First-principles data

Task: estimate the DFT (PBEsol) result for Ge_Si (site 3 of 5) in PbSi5C6 (Cm, #8) (1-in-10 replacement).
Answer: substitution energy 1.03 eV

Task: estimate the DFT (PBEsol) result for CrFeSb2 (P-3m1).
Answer: volume per atom 17.8 Å3/atom

Q: What does AM05 give for O_B in chromium boride CrB (Cmcm, #63) (1-in-12 replacement)?
A: The DOS within ~0.4 eV of E_F is 0.686 states/eV per atom.

Task: estimate the DFT (r2SCAN) result for a (10-10)-oriented surface of vanadium nitride V2N3 (P-3m1, #164) (film 4.8 angstroms in thickness) (remark: doubtful: it includes the strain energy of another functional's geometry).
Answer: surface energy σ 2.18 J/m²

Task: estimate the DFT (PBEsol) result for neutral V_Si (site 2 of 2) in ScSi2NbO8 (I-4m2, #119) (36 atoms per supercell, pure elements as reference).
Answer: defect formation enthalpy ΔH_f 11.44 eV

Task: estimate the DFT (PBEsol) result for the (110) surface of L10 MnGa (P4/mmm) (3.8 Å film).
Answer: work function Φ 4.27 eV

Q: What does WC give for a slab cut parallel to the (0001) plane of niobium carbide NbC (thickness ≈ 9 Å, In substituted for the outermost Nb)?
A: The work function Φ is 3.63 eV.

Task: estimate the DFT-LDA result for a neutral Mg vacancy in MgZn2Te3 (Imm2) (30-atom cell, from the pure elements) (remark: doubtful: it includes the strain energy of another functional's geometry).
Answer: defect formation enthalpy ΔH_f 3.58 eV

Q: What does DFT (r2SCAN) give for a (010)-oriented surface of magnesium zinc oxide MgZnO2 (C2/m, #12) (film 4.5 angstroms in thickness)?
A: The ionization potential (IP) is 4.54 eV.

Task: estimate the DFT (PBEsol) result for Mg_Hg (11-fold site) in Hg (P6/mmm, #191) (1-in-27 replacement).
Answer: mean dopant–neighbour distance over the 11 closest atoms 3.162 Å and per-atom volume change ΔV/V_0 -1.502 %

Q: What does DFT (PBEsol) give for Cd2PI (R3m, #160)?
A: The lowest optical-branch frequency at the BZ center (negative for an imaginary mode) is 33.80 1/cm.

Q: What does DFT (PBE) give for Al6Ga2PAs7 (Cm)?
A: The directionally averaged hole effective mass (harmonic mean) is 0.204 m₀ and the alloy formation enthalpy from the Cm parent compounds Ga8PAs7 and Al8PAs7 is 4.356 meV atom⁻¹.

Task: estimate the vdW-DF-cx result for SnSiC2 (P-4m2, #115).
Answer: volume per atom 13.2 Å3/atom

Task: estimate the DFT (PBEsol) result for the mercury zinc telluride HgZn5Te6 (Cm, #8).
Answer: formation energy from the elements -0.36 eV per atom

Q: What does DFT (PBE) give for Hf2Zr2Si3GeO16 (P-4m2, #115) (remark: doubtful: it includes the strain energy of another functional's geometry)?
A: The alloy formation enthalpy from the I-4m2 parent compounds HfZrSi2O8 and HfZrGe2O8 is 4.919 meV atom⁻¹.

Q: What does PBE+D3(BJ) give for an atomically thin sheet of hafnium tin selenide HfSn3Se8 (P2/m, #10) (1-layer)?
A: The electron affinity is 5.75 eV.

Task: estimate the DFT (PBE) result for GaAlSb2 (P-4m2).
Answer: unit-cell parameter a 4.401 Å and c lattice constant 6.221 Å

As measured, undoped KTaO3 (Pm-3m) has a band gap of 3.4 eV.
Q: What does r²SCAN0 give for neutral V_O in cubic KTaO3 (40-atom host supercell) (remark: doubtful: the moment doesn't fit the electron count, so bands are partly filled on this k-mesh)?
A: The calculated largest energy gap near the Fermi level is 3.268 eV, the calculated E_LUMO − E_HOMO is 0.000 eV, the net spin magnetisation per cell is 1 μ_B and the largest atomic spin magnetic moment is 0.067 μ_B.

Q: What does DFT-LDA give for a (100)-oriented surface of titanium silicide TiSi (Cmmm, #65) (film 3.6 angstroms in thickness)?
A: The surface energy σ is 1.88 J/m².

Q: What does SCAN give for V substituting for Mo in a sheet of WMoS4 (under +2% of biaxial strain in its plane, 25% V) (remark: doubtful: the moment doesn't fit the electron count, so bands are partly filled on this k-mesh)?
A: The net spin magnetisation per cell is 0.500 μ_B and the largest atomic spin magnetic moment is 0.462 μ_B.

Task: estimate the MACE-MPA-0 (machine-learned potential) result for a (11-20)-oriented SnSi2Ge3 surface (P3m1, #156) (H-passivated thin film, t = 8.1 Å).
Answer: surface energy γ relative to the bulk crystal and gas-phase H2 0.181 J/m²

Q: What does DFT (r2SCAN) give for neutral H_i in platinum palladium germanide PtPd3Ge4 (Pm, #6) (32-atom host supercell)?
A: The DOS within ~0.4 eV of E_F is 0.285 states/eV per atom.

Q: What does r²SCAN+rVV10 give for CoAg3 intermetallic (Pm-3m, #221) (remark: doubtful: it includes the strain energy of another functional's geometry)?
A: The ΔE_mix vs. Fm-3m Ag and Fm-3m Co is 277.0 meV atom⁻¹.

Measurements on BN (F-43m) find a volume of 5.91 Å³/atom (diffraction).
Q: What does PET-OMAD-S (machine-learned potential) give for BN (F-43m, #216)?
A: The volume per atom is 5.9 Å3/atom.

Task: estimate the DFT (PBE) result for the magnesium chromium selenide MgCr2Se4 (Fd-3m, #227).
Answer: largest atomic spin magnetic moment 3.177 μ_B

Q: What does PBE+D3(BJ) give for the tantalum palladium sulfide Ta2PdS6 (C2/m, #12)?
A: The formation energy from the elements is -0.95 eV per atom.

Q: What does PET-OMat-S+D3(BJ) (machine-learned potential) give for In2NP (Pmn21, #31)?
A: The volume per atom is 20.1 Å3/atom.

Q: What does HSE06@PBE give for PbSnSeTe (R3m, #160)?
A: The calculated E_g (direct) is 0.163 eV.

Q: What does DFT (PBEsol) give for a (0001)-oriented surface of calcium magnesium antimonide CaMg2Sb2 (P-3m1, #164) (film 22.4 angstroms in thickness)?
A: The mean NN distance is 2.895 Å, the distance between the top and bottom atomic planes of the slab is 19.95 Å and the minimum interatomic distance is 2.751 Å.

Task: estimate the DFT (PBE) result for Mg2Zn2HF7 (Cm).
Answer: calculated density 3.765 g/cc, mean NN distance 1.922 Å, unit-cell parameter a 6.569 Å, unit cell dimension b 6.706 Å, c lattice constant 6.283 Å and conventional unit-cell parameter β 92.90 deg

Q: What does PBE+D3(BJ) give for an atomically thin sheet of InGaSeTe (P3m1, #156) (1-layer) (remark: doubtful)?
A: The electron affinity is 3.71 eV.

Experimentally, undoped HfSe2 (CdI2-type layered hexagonal, P-3m1) has a band gap of 1.22 eV (single crystal, 300 K, optical absorption).
Q: What does HSE06@PBE give for Zr_Hf in CdI2-type HfSe2 (1-in-9 replacement)?
A: The calculated largest energy gap near the Fermi level is 1.014 eV and the calculated E_LUMO − E_HOMO is 1.014 eV.